Calculated properties

compound & space group & system & method & remark & result & observed \\
\hline
CsLiH2 & #123 & - & r²SCAN & - & mean atomic volume 20.3 Å³/atom & - \\
Tl3IBr2 & P4/mmm & - & HSE06 with spin-orbit coupling & - & HSE06 direct–fundamental gap difference including SOC 0.64 eV; decrease in the HSE06 bandgap on including SOC 0.91 eV & - \\
ThHfTe2F4 & #99 & - & r2SCAN+D4 & - & formation energy -3.05 eV/atom & - \\
Na3FeO4 & #12 & - & r2SCAN+U & - & ρ 3.64 g/cm^3; N(E_F) 0.258 per eV per atom & - \\
HgCdGeS4 & #82 & (001) face & HSE06, with the vacuum from r2SCAN+rVV10 & - & HSE06 ionization potential 6.47 eV; EA (HSE06, most stable surface) 4.15 eV & - \\
Cs7GdO5 & #1 & - & r²SCAN & - & formation energy -1.63 eV/atom & - \\
Cs3Ta6Sn2Sb8 & #166 & (0001) face & r2SCAN+rVV10 & - & surface energy γ 0.17 J/m2 & - \\
CsCl-type NiBe & - & (310) face, NM calculation & GGA-PBE & - & work function φ 4.42 eV & - \\
SnSe–20% SnS solid solution with 10^19.6 cm⁻³ Na doping, grown at 550 °C (anion share 1) & - & - & VASP (PBEsol) & - & base-10 logarithm of the hole concentration per cm³ 20.17; log10 of the number of compensating elementary charges per cm³ 13.74; log10 concentration at the solubility limit (at./cm³) 20.67; supersaturation Δμ -0.337 eV & - \\
BaSO4 & R3m & - & r²SCAN & - & ρ 4.26 g/cm^3; energy of cohesion 5.10 eV/atom & BaSO4 (Pnma): cohesive energy = 2929 kJ/mol (298 K, enthalpy of atomisation at 298.15 K); BaSO4 (barite, Pnma): density = 4.5 g/cm³ (pure) \\
cubic GaN, doped with 10^15 cm⁻³ Mg and 10^19 cm⁻³ In, grown at 900 °C with anion share 1 and 10^0 bar of hydrogen, annealed at 850 °C & - & - & VASP (PBEsol with hybrid band edges) & hydrogen from H2 or its compound with the anion, whichever gives it the lower chemical potential & thermal ionisation energy of the acceptor 0.127 eV & - \\
MgNiGa2 & Cmcm & (021) surface, no spin & r²SCAN & - & surface energy γ 1.21 J/m2 & - \\
YNbN2 & #166 & - & r²SCAN & - & N(E_F) 0.374 per eV per atom & - \\
Ti Σ7(21-30) with S & - & - & our DFT code (PBE) & - & grain boundary formation energy 0.362 J/m2; E_seg -0.609 eV per solute; E_seg (weakest-bound solute) -0.609 eV; expansion normal to the grain boundary 0.385 Å & - \\
surface of H2N–Si–Si(O)–F dimers strained by +0.5% & - & - & VASP (PBE, half hole) & - & O(1s) core-electron binding energy shift -1.51 eV; right-atom Si 2p BE shift 1.37 eV & - \\
MoSBr & #216 & (100) face & the study of adsorption in HSE06+D4 (starting from r2SCAN's structures) & - & E_ads of CO (HSE06+D4) -1.34 eV & - \\
Ta3VB8 & P6/mmm & - & r²SCAN & - & calculated VBM–CBM gap 0.00 eV & - \\
3C-SiC grown at T = 1600 °C with anion share 1 and doped with Al to a concentration of 10^17 cm^-3 & - & - & HSE06 defect energies in mass action & - & base-10 logarithm of the hole concentration per cm³ 16.96; log10 of the number of compensating elementary charges per cm³ 12.74; log10 concentration at the solubility limit (at./cm³) 19.51; supersaturation Δμ -1.25 eV & - \\
Rb2SeCl6 & #225 & - & r2SCAN+rVV10 & - & mean atomic volume 27.1 Å³/atom & volume = 27.59 Å³/atom (diffraction) \\
wurtzite AlSb & #186 & (10-10) face & r2SCAN+rVV10 & - & ionisation potential from a semi-local functional 4.97 eV; electron affinity (semilocal DFT) 3.59 eV & AlSb (phase not stated): ionisation energy = 5.22 eV (photothreshold); AlSb (zincblende, F-43m): electron affinity = 3.64 eV (300 K) \\
La2ZnO4 & I4/mmm & - & r²SCAN & - & formation energy -3.04 eV/atom & - \\
LaRhAs & #109 & (110) face & GGA-PBE & - & work function φ 3.59 eV & - \\
HgInAsTe & #160 & - & GGA-PBE & - & ρ 6.51 g/cm^3; energy of cohesion 2.15 eV/atom; N(E_F) 0.02 per eV per atom & - \\
UAu2In & Fm-3m & - & r²SCAN & - & formation energy -0.48 eV/atom & - \\